At the SevenNet-l3i5 (machine-learned potential) level, KCuMoN2 (P-4m2) (-1.5% uniaxial strain along [100], other dimensions held) shows an E(ε) − E(0) of 1.511 meV atom⁻¹ and a uniaxial normal stress (compression negative) of -1.907 GPa.
According to PW91, an isolated sheet of ScTeCl (on the lattice of GaTeCl) has a conduction band minimum below the vacuum level of 5.24 eV.
According to vdW-DF-cx, 1T-TiSe₂ (+1% biaxial strain in the (0001) plane, other dimensions held) (remark: without LO-TO splitting) has a maximum zone-center phonon frequency (no LO-TO splitting) of 286 cm-1.
At the SevenNet-0 (machine-learned potential) level, α-cristobalite SiO₂ (P4₁2₁2) (-1.5% uniaxial strain along [001]) shows a lowest q = 0 optical phonon frequency ν_opt (minus sign if imaginary) of 40.15 cm-1.
According to optB88-vdW, TiMo3N4 (P2/m) (+1.6% biaxial strain in the (001) plane, other dimensions held) has a near-Fermi-level density of states (DOS, window half-width ≈ 0.2 eV) of 0.454 states/eV per atom.
At the DFT (PBE) level, InAlO₃ (R32) (-2.25% biaxial strain in the (11-20) plane) shows a cell volume per atom of 10.6 Å^3/atom.
At the r2SCAN meta-GGA level, Ni shows a near-Fermi-level density of states (DOS, window half-width ≈ 0.2 eV) of 1.221 states/eV per atom, a ⟨v_F⟩ of 3.572 10⁵ m/s, a spin polarization near E_F of -76.84 % and a largest single-site spin moment (m_max) of 0.822 μB. Measurements on it find an ordered moment of 0.6 μB (fcc, for Ni, 0 K, neutron diffraction).
According to DFT (PBE), SiSn (F-43m) has a calculated energy band gap of 0.53 eV.
According to DFT (PBEsol), GeGa₂Te₄ (R-3m) (on the lattice of GeIn2Te4) has an average nearest-neighbor distance ⟨d_NN⟩ of 2.857 Å and a mean distance between the gallium site and the 6 closest atoms of 2.946 Å.
At the GW (G₀W₀@PBEsol) level, NaO (P-62m) (-2.4% biaxial strain in the (11-20) plane) shows a calculated energy band gap of 5.11 eV.
According to HSE06 hybrid DFT, Ba₂ZrTiO₆ (Fm-3m) (-0.8% biaxial strain in the (110) plane) has a calculated minimum vertical band gap of 3.901 eV.
At the RPBE+D3 level, rutile GeO2 (P42/mnm) (+1% biaxial strain in the (100) plane) shows a calculated minimum vertical band gap of 0.938 eV. Measurements on unstrained GeO2 (rutile, P42/mnm) find a band gap of 4.68 eV (10 K, optical absorption).